GGA-PBEsol run on Rb2Na2HfS4 (No. 21) (remark: without LO-TO splitting) finished: top zone-centre optical mode = 368 cm^-1
HSE06 hybrid DFT run on calcium indate (CaIn2O4) (No. 11) finished: S-wave velocity of the polycrystalline material = 2.739 km s⁻¹, Debye temperature (elastic) = 377.7 K
r²SCAN+D3(BJ) run on ordered Sn0.5Si0.5STe (No. 4) finished: average distance between Si and its 2 nearest neighbours = 2.135 Å, average distance between Sn and its 2 nearest neighbours = 2.450 Å
MACE-MPA-0 (machine-learned potential) run on SrLaAgAl (No. 216) finished: G_VRH = 20.26 GPa, E_VRH = 50.89 GPa, elastic stiffness c11 = 52.60 GPa, elastic stiffness c12 = 25.85 GPa, elastic stiffness c44 = 26.76 GPa, VRH Poisson's ratio = 0.256
r2SCAN meta-GGA run on B3 beryllium sulfide, +1% uniaxial strain along [110] finished: lowest q = 0 optical phonon frequency ν_opt (minus sign if imaginary) = 545.9 cm^-1, Tr(κL)/3 at 300 K = 142.7 W/mK, directionally averaged lattice thermal conductivity at 300 K without isotope scattering = 154.4 W/mK
HSE06 hybrid DFT run on CaMo2O5 (P21/m) finished: volume per atom = 12.9 Å3/atom
MACE-MPA-0 (machine-learned potential) run on Ag2ZnSiS3Se (Cm) finished: lowest q = 0 optical phonon frequency ν_opt (minus sign if imaginary) = 44.82 cm^-1
GGA-PBEsol run on YPdAs (No. 62) finished: volume per atom = 18.6 Å3/atom
DFT-LDA run on WC-type tungsten mononitride finished: volume per atom = 9.8 Å3/atom; vs observed: volume = 10.23 Å³/atom (diffraction)
PBEsol+D3(BJ) run on ZnAlAsSe (R3m) finished: volume per atom = 22.0 Å3/atom
r²SCAN+rVV10 run on Ge2Sc2Se5 (R3m) finished: E_f = -1.14 eV/atom
GGA-PBEsol run on magnesium germanium nitride (MgGeN2) (No. 122) finished: calculated minimum direct band gap = 2.596 eV; vs observed: MgGeN2 (Pna21): band gap = 4.28 eV (film, optical transmittance)